Simulation summary

Calculations on alpha-molybdenum trioxide in Pnma with revPBE+D3 (remark: D3 may have made this false) yield a calculated minimum vertical gap between the valence and conduction bands of 2.85 eV. Measurements on MoO3 (orthorhombic alpha-MoO3, Pnma) find a smallest direct gap of 3.2 eV (nanostructure, diffuse reflectance spectroscopy). With SCAN, we obtain for Tl₄PbTe₃ in I4/mcm an a-axis lattice constant of 8.895 Å and a c-axis lattice parameter of 13.260 Å. Experimentally, Tl4PbTe3 (I4/mcm) has a = 8.849, c = 13.059 Å (diffraction). With optB88-vdW, we obtain for manganese(II) iodide in P3̄m1 an a-axis lattice constant of 4.129 Å and a c-axis lattice parameter of 6.794 Å. In experiments on it, a = 4.16 Å. Calculations on copper metaborate in I4̄2d with revPBE+D3 yield a static dielectric constant ε_0 of 7.7. In experiments on it, the static permittivity is 5.3 (tetragonal, ceramic, 293 K, terahertz time domain spectroscopy). With PBEsol, we obtain for lead tetraborate in Pmn2₁ an enthalpy of formation of -2.34 eV/atom. As measured, it has a formation enthalpy of -683 kcal/mol, or -2.47 eV/atom (polycrystal, 298 K, solution calorimetry). With BEEF-vdW, we obtain for InF3 in R-3c a mean atomic volume of 15.9 Å³ per atom. Measurements on it find a volume of 15.19 Å³/atom (diffraction). With PBEsol, we obtain for cubic barium stannate in Pm3̄m an electronic part of the relative permittivity (ε_el) of 4.96. Measurements on BaSnO3 (Pm-3m) find an electronic permittivity of 3.39 (cubic perovskite, single crystal, melt-grown, ellipsometry). Calculations on Li₂In₂SiSe₆ in Cc with r²SCAN yield an a-axis lattice constant of 12.759 Å, a b of 7.454 Å, a c-axis lattice parameter of 12.703 Å and a unit-cell angle β of 109.70 deg. In the lab, it shows a = 12.621, b = 7.379, c = 12.58 Å (single crystal, 296 K, single-crystal diffraction, on the paper's own axes). Calculations on zinc blende ZnS with HSE06+D3 yield an enthalpy of formation of -0.96 eV/atom. In the lab, ZnS (F-43m) shows a formation enthalpy of -201 kJ/mol (sphalerite, 298 K). With r²SCAN, we obtain for MgAl2O4 spinel in Fd-3m an a-axis lattice constant of 8.077 Å. In the lab, it shows a = 8.081 Å (spinel, single crystal, 298 K, synthetic, flux grown). With PBEsol, harmonic, on the crystal relaxed again in that, we obtain for cubic barium zirconate in Pm3̄m (remark: without LO-TO splitting) a highest-frequency Γ mode without LO–TO splitting of 502 1/cm. Experimentally, it has a highest zone-centre phonon of 516 cm⁻¹ (cubic perovskite, single crystal, infrared reflectivity with Kramers-Kronig analysis). Calculations on crocoite (lead chromate) with B3LYP yield a G_iso of 14.1 GPa, an effective isotropic Young modulus Y of 35.7 GPa, an effective isotropic Poisson ratio of 0.266, an elastic stiffness c11 of 78.1 GPa, an elastic stiffness c12 of 4.2 GPa and an elastic stiffness c13 of 16.9 GPa. Calculations on B2 NiGa with B3LYP yield a mean atomic volume of 12.5 Å³ per atom. In the lab, NiGa (Pm-3m) shows a volume of 12.02 Å³/atom (diffraction). With optB86b-vdW, we obtain for NaCaB₅O₆(OH)₆·5H₂O in P1̄ an elastic stiffness c33 of 68.0 GPa, an elastic stiffness c44 of 19.3 GPa and an elastic stiffness c66 of 13.9 GPa. Calculations on Pb in Fm-3m with optB86b-vdW yield a longitudinal elastic wave velocity of 2.34 km s⁻¹, a transverse sound velocity of 1.05 km s⁻¹ and a Debye temperature of 111 K. Experiment gives it a longitudinal speed of sound of 1.96 km/s (298 K), a transverse speed of sound of 690 m/s (298 K, rolled) and a Debye temperature of 105 K (low-temperature value). Calculations on B2 thallium chloride with B3LYP (remark: negative for an imaginary frequency, so the structure is unstable in this method) yield a zone-centre transverse optical phonon frequency of -30.3 1/cm. In the lab, it shows a zone-centre TO phonon of 63 cm⁻¹ (infrared reflectivity oscillator fit). Calculations on NaInTe₂ in I4/mcm (cell and ions relaxed in r2SCAN+rVV10) with CAM-B3LYP yield a calculated bandgap energy of 3.70 eV. With optB88-vdW, we obtain for Sm2Mn3Sb4S12 in C2/m (remark: in its own antiferromagnetic order; 4f moments left out) a magnetic moment of 0.00 μ_B/atom. Calculations on perite (PbBiO₂Cl) with r2SCANh yield a mean atomic volume of 19.6 Å³ per atom. Experimentally, PbBiO2Cl (Cmcm) has a volume of 19.49 Å³/atom (diffraction). With revTPSS, we obtain for Ca₃Fe₂Si₃O₁₂ in Ia3̄d a mean atomic volume of 11.1 Å³ per atom. In the lab, Ca3Fe2Si3O12 (Ia-3d) shows a volume of 10.95 Å³/atom (200 K, diffraction). With r²SCAN, we obtain for celestine (SrSO4) in Pnma an a-axis lattice constant of 8.354 Å and a b of 5.355 Å. As measured, it has a = 8.36 Å (synchrotron powder XRD, on the paper's own axes). With GLLB-SC, we obtain for stannite copper cadmium tin selenide (r²SCAN-relaxed geometry) a calculated minimum vertical gap between the valence and conduction bands of 0.29 eV. As measured, it has a band gap of 0.96 eV (tetragonal). Calculations on copper aluminate spinel with vdW-DF3-opt2 yield an enthalpy of formation of -2.46 eV/atom. Experimentally, CuAl2O4 (Fd-3m) has a formation enthalpy of -1823 kJ/mol (298 K). With HSE06, we obtain for scheelite YLF a B_0 of 84 GPa. Measurements on LiYF4 (I41/a) find a bulk modulus of 81 GPa.